Calculated properties

trigonal Sn6S5Se (space group No. 164) was studied in PET-OMAD-S (machine-learned potential), where its lowest zone-centre optic mode frequency (negative when imaginary) equals 31.22 cm⁻¹.

hexagonal WTaN2 (space group No. 187) was studied in SCAN (remark: doubtful: it includes the strain energy of another functional's geometry), where its ΔHf equals -0.66 eV/atom.

Within DFT (PBEsol), stannite copper zinc germanium selenide is found to have a lattice parameter a of 5.562 angstrom, a cell parameter along the c axis of 11.10 angstrom, a volumetric mass density of 5.620 g/cc, a mean nearest-neighbour (NN) spacing of 2.389 angstrom, a d_min(Ge–first shell) of 2.422 angstrom and a longest Ge–neighbour distance in the first coordination sphere of 2.422 angstrom. Experiment gives Cu2ZnGeSe4 (I-42m) a = 5.606 Å (reported as stannite, Cu/Zn disorder likely, X-ray diffraction) and a density of 5.48 g/cm³ (stannite, pycnometry).

monoclinic VMnAs2Br2 (space group No. 6) was studied in DFT (PBE) (remark: doubtful), where its average DOS within approximately ±0.2 eV of the Fermi level equals 0.368 states/eV per atom and its spin polarisation near the Fermi level equals 21.30 %.

Within DFT (PBEsol), tetragonal Al8CoLu2 (space group No. 123) is found to have a volume per atom of 17.0 A^3/atom.

Within rev-vdW-DF2, orthorhombic CrTeO6 (space group No. 31) (using the MoTeO6 cell parameters) (remark: doubtful) is found to have a mean nearest-neighbour (NN) spacing of 1.791 angstrom and a ⟨d⟩ from the Cr site to its 5 NNs of 1.844 angstrom.

CrBr3 (space group R-3) (-0.5% biaxial strain in the (0001) plane) was studied in vdW-DF-C09, where its hole effective mass (harmonic mean over directions) equals 2.656 m₀ and its maximum atom-resolved spin moment equals 3.061 μ_B. Measurements on CrBr3 (R-3) find an ordered moment of 2.74 μB (for Cr, extrapolated to 0 K, by neutron diffraction, on a powder).

tetragonal GeSb2Te4 (GST124) (space group No. 119) was studied in DFT (r2SCAN), where its lattice parameter a equals 6.077 angstrom, its cell parameter along the c axis equals 12.06 angstrom, its volumetric mass density equals 6.167 g/cc and its mean nearest-neighbour (NN) spacing equals 3.009 angstrom. Experiment gives GeSb2Te4 (stable, layered, R-3m) a density of 6.467 g/cm³ (calculated from lattice parameters).

tetragonal WS2 (tungsten disulfide) (space group No. 136) was studied in PET-OMAD-S (machine-learned potential), where its ΔHf equals -0.50 eV/atom. Measurements on WS2 (P63/mmc) find a formation enthalpy of -62 kcal/mol (298 K).

Sn3SiO8 (space group Pmmm) (on the lattice of Sn3GeO8) was studied in BLYP, where its CBM effective mass equals 0.18 m₀.

InScAl2O6 (space group P21/c) (-0.5% biaxial strain in the (001) plane) was studied in DFT (PBE), where its lattice parameter a equals 8.468 angstrom, its unit cell dimension b equals 5.111 angstrom, its cell parameter along the c axis equals 5.172 angstrom, its volumetric mass density equals 4.602 g/cc, its mean nearest-neighbour (NN) spacing equals 1.850 angstrom and its d_min(O–first shell) equals 1.775 angstrom.

Within PBEsol+D3(BJ), cubic Al2Ba (space group No. 227) is found to have a Poisson's ratio (Voigt–Reuss–Hill average) of 0.207, a longitudinal sound velocity vl (polycrystalline) of 4.757 km s⁻¹, a shear sound speed (polycrystalline) of 2.891 km s⁻¹ and a Debye temperature derived from elastic moduli of 332.1 K.

Within DFT (PBE), hexagonal Sn2KAsBr2 (space group No. 187) is found to have an incompressibility of 28 GPa.

Within DFT (PBE), SiO2 (space group C2/c) (+1.6% biaxial strain in the (010) plane) is found to have a strain energy of 1.742 meV/atom and a direction-averaged in-plane stress σip (positive for tension) of 1.376 GPa.

Within DFT (PBEsol), monoclinic MnCuO2 (space group No. 12) (remark: not the ground state) is found to have a ΔHf of -1.22 eV/atom.

Within DFT (r2SCAN), monoclinic Ga3AsP2O12 (space group No. 5) ((100)-plane biaxial strain: +0.8%) is found to have a longest O–neighbour distance in the first coordination sphere of 1.835 angstrom and a lattice strain perpendicular to the (100) planes of -0.628 %.